Formula; Space group; System; Method; V/N [Å3/atom]; observed
rock-salt CdS; Fm-3m; -4.5% biaxial strain in the (110) plane; PBEsol; 19; unstrained CdS (F-43m): volume 24.81 Å³/atom (diffraction)
Nb3Zr2W3; Immm; -; PBEsol; 18; -
BaAuSn; Pmmm; -; PBEsol; 30; -
In4Ni3Pt2; P3m1, no. 156; -; HSE06; 18; -
C26H18Se2; P-1; -; HSE06+D3; 11; volume 11.06 Å³/atom (292 K, diffraction)
V2ZrHfSe8; P2/m, no. 10; at p = 1 GPa; rev-vdW-DF2; 22; -
CdHg3MgTe5; R3m; at 4.5 GPa; PBEsol; 31; -
Gd6Cu2ZnAg3; I4mm; -; PBEsol; 22; -
GaCo2La; P6_3/mmc, no. 194; -; BEEF-vdW; 19; -
AlNi8; I4/mmm, no. 139; -; PET-OMat-S (machine-learned potential); 11; -
VRe; Imma; -; vdW-DF3-opt1; 14; -
Ga2InAlPSb3; P1, no. 1; 83% unlike-species pairs, P1 ordering; PBEsol; 28; -
Pb4HgO5; I4/m; -; PBEsol; 17; -
Hg2MgS3; Cm, no. 8; Cm ordering; PBEsol; 24; -
AlTaSi; P2_1/m, no. 11; biaxially strained by -0.75% in the (010) plane; CHGNet 0.3.0 (machine-learned potential); 16; -
BiSc4Se3; Pmmm, no. 47; -1.2% axial strain in the [010] direction; PET-OMat-S (machine-learned potential); 22; -